- Ac2NiMnO6 (P4/mmm): r2SCAN+U E_f -2.81 eV atom⁻¹
- CaMnO2 (P42/mmc): r2SCAN+U E_f -2.61 eV atom⁻¹
- Cl9 Fe2 K3 (C2): r2SCAN+U E_f -1.58 eV atom⁻¹
- Cr1 Ge1 O6 Sb1 (P4_2nm): r2SCAN+U E_f -1.97 eV atom⁻¹
- Cl2 F2 In1 Na1 (P2/c): r2SCAN+rVV10 E_f -2.27 eV atom⁻¹
- Cl5 Sn1 Tl3 (C2/m): r2SCAN+rVV10 E_f -1.19 eV atom⁻¹
- Cs2 La1 Na1 P2 (P4_2/nmc): r2SCAN meta-GGA E_f -0.87 eV atom⁻¹
- BaGeF6 (R-3): HSE06 hybrid DFT E_f -3.21 eV atom⁻¹
- Fe1 Li1 Ni2 O4 (Pmm2): r2SCAN+U E_f -1.56 eV atom⁻¹
- Gd3Ni3IrGa2 (Imma): r2SCAN meta-GGA E_f -0.54 eV atom⁻¹
- HgZn2FeS4 (P-4m2): r2SCAN meta-GGA E_f -0.64 eV atom⁻¹
- Mn3GaN (Pm-3m), no spin: r2SCAN meta-GGA E_f 0.04 eV atom⁻¹
- cadmium metaphosphate (CdP2O6) (I-42m): DFT (PBE) E_f -1.94 eV atom⁻¹
- Ni2Mn3O8 (P-1): r2SCAN+U E_f -1.67 eV atom⁻¹
- Ca4Mn2As2Se3 (P-3m1): r2SCAN+rVV10 E_f -1.69 eV atom⁻¹
- Co2 F7 (P-1): r2SCAN+U E_f -1.84 eV atom⁻¹
- iron(III) antimonate (FeSbO4) (P2_12_12): r2SCAN+U E_f -1.69 eV atom⁻¹
- Cu3 S5 Se1 (P2/m): r2SCAN+rVV10 E_f -0.19 eV atom⁻¹
- Ba3La2Co3Te4 (R-3m): r2SCAN meta-GGA E_f -1.30 eV atom⁻¹
- cotunnite-type zirconium oxide: r2SCAN meta-GGA E_f -3.65 eV atom⁻¹ [measured: ZrO2 (baddeleyite, P21/c): formation enthalpy = -1100.6 kJ/mol]
- HgCdP8 (P-1): r2SCAN meta-GGA E_f -0.06 eV atom⁻¹
- Cs1 Tl1 (I4/mmm): DFT (PBE) E_f -0.11 eV atom⁻¹
- potassium monoferrite (KFeO2) (Pna2_1): r2SCAN+U E_f -1.79 eV atom⁻¹ [measured: KFeO2 (Pbca): formation enthalpy = -691 kJ/mol (298 K, thermochemical tables)]
- Ca2 N1 O3 P1 (Pnma): r2SCAN meta-GGA E_f -2.65 eV atom⁻¹
- Lu1 Sc1 Te4 Zn1 (C2/m): r2SCAN+rVV10 E_f -1.18 eV atom⁻¹
- Ba1 Sn1 (Cmcm): r2SCAN+rVV10 E_f -0.87 eV atom⁻¹
- Br4 Cl2 Cu1 Nb1 (P1): r2SCAN+D4 E_f -1.02 eV atom⁻¹
- Ca5Ni2B4N6 (C2), no spin: DFT (PBE) E_f -0.98 eV atom⁻¹
- Ni3Sn-type UPt3: DFT (PBE) E_f -0.74 eV atom⁻¹
- Cu1 F4 Ni1 (P2_1/c): r2SCAN meta-GGA E_f -2.04 eV atom⁻¹
- Ag5 Lu2 O6 (P-31m): r2SCAN meta-GGA E_f -1.55 eV atom⁻¹
- YPt4Al4 (P63/mmc): DFT (PBEsol) E_f -1.06 eV atom⁻¹